First-principles data

1. VS2 (P-3m1), +3.6% biaxial strain in the (0001) plane: PBE+D3(BJ) a 3.251 Å, cell length c 5.485 Å, theoretical density 3.805 g/cc, average nearest-neighbor distance ⟨d_NN⟩ 2.358 Å, d_min(V–first shell) 2.358 Å, maximum first-shell bond length around vanadium 2.358 Å; vs measured: unstrained VS2 (P-3m1): a = 3.22 Å